First-principles data

formula & symmetry & experiment & theory & atomic volume [Å3/atom] \\
\hline
ordered BaSe$_{0.8}$Te$_{0.2}$ & I4/m & - & PET-OMAD-S (machine-learned potential) & 36.6 \\
perovskite erbium manganite & - & ErMnO3 (P63cm): volume = 12.32 Å³/atom (293 K, diffraction) & PET-OMat-S (machine-learned potential) & 11.5 \\
Mn$_{2}$Fe$_{2}$Pd$_{3}$ & Imm2 & - & MACE-MPA-0 (machine-learned potential) & 13.8 \\
Zn2SnO4 & Cmmm & - & HSE06 & 11.8 \\